DFT results

According to PBE, Sc2In2AlN5 in C2/m (+1.5% uniaxial strain along [010], other dimensions held) has a calculated smallest direct gap of 1.650 eV.

According to PET-OMAD-S (machine-learned potential), silver indium telluride (AgInTe2) in R3m, rhombohedral has an average volume per atom of 27 Å3/atom. Experiment gives AgInTe2 (I-42d) a volume of 33.02 Å³/atom (diffraction).

According to PBE, magnesium mercury selenide (MgHgSe2) in R3m, rhombohedral (-1.6% isotropic strain within the (0001) plane) (remark: without LO-TO splitting) has a maximum zone-center phonon frequency (no LO-TO splitting) of 265 1/cm.

At the r2SCAN level, A15 Ta3Sn shows an average volume per atom of 19 Å3/atom. In the lab, Ta3Sn (Pm-3n) shows a volume of 18.36 Å³/atom (diffraction).

According to PBEsol, niobium selenide (Nb2Se5) in Pbam, orthorhombic (remark: without LO-TO splitting) has a maximum zone-center phonon frequency (no LO-TO splitting) of 322 1/cm.

According to r2SCAN, Pb4SSe3 in P-6m2 (remark: without LO-TO splitting) has a maximum zone-center phonon frequency (no LO-TO splitting) of 177 1/cm.

According to optB88-vdW, intermetallic In5Bi3 in I4/mcm, tetragonal has a N(E) within ~0.4 eV of EF of 0.473 states/eV per atom.

According to PET-OMAD-S (machine-learned potential), hafnium titanium nitride (HfTiN2) in Pmmn, orthorhombic (+0.75% isotropic strain within the (001) plane) has an elastic strain energy of 1.966 meV/atom and an average in-plane normal stress (+ tensile, − compressive) of 3.986 GPa.

According to LDA, scandium aluminum nitride (Sc3Al2N5) in Immm, orthorhombic has a formation energy per atom of -2.2 eV/atom.

According to WC, intermetallic Ag2Cu7Sn2Bi in P3m1, trigonal has a formation energy per atom of 0.2 eV/atom.

According to PET-OMat-S (machine-learned potential), InGaPAs in R3m, rhombohedral has a formation energy per atom of -0.3 eV/atom.

At the MACE-MPA-0 (machine-learned potential) level, potassium yttrium titanium oxide (KYTi2O6) in P4/mmm, tetragonal shows a formation energy per atom of -3.1 eV/atom.

According to PBEsol, NaBiTi2O6 in P4/mmm has a calculated density of 6.112 g/cm3, an average nearest-neighbor distance of 2.075 Å, a lattice parameter a of 3.853 Å, a unit-cell edge length c of 7.752 Å and an average Bi-site bond length (12 nearest neighbors) of 2.667 Å. Experimentally, Na0.5Bi0.5TiO3 (alloy, rhombohedral perovskite, R3c) has a density of 6.01 g/cm³ (ceramic, X-ray density, powder XRD Rietveld).

At the PBE level, SiO2 in I41/amd, tetragonal shows a calculated energy gap of 5.8 eV. Experimentally, SiO2 (phase not stated) has a band gap of 9.0 eV (300 K).

According to LAK, titanium sulfide (TiS) in P-6m2, hexagonal (remark: doubtful) has a N(E) within ~0.2 eV of EF of 0.152 states/eV per atom.

At the PET-MAD-S 1.6 (machine-learned potential) level, magnesium copper selenide (MgCu2Se2) in P-4m2, tetragonal shows a C44 of 32.63 GPa, a VRH Poisson's ratio of 0.322, a polycrystalline P-wave velocity of 4.359 km s⁻¹, a polycrystalline transverse sound velocity of 2.235 km s⁻¹ and a θD from the mean sound velocity of 276.6 K.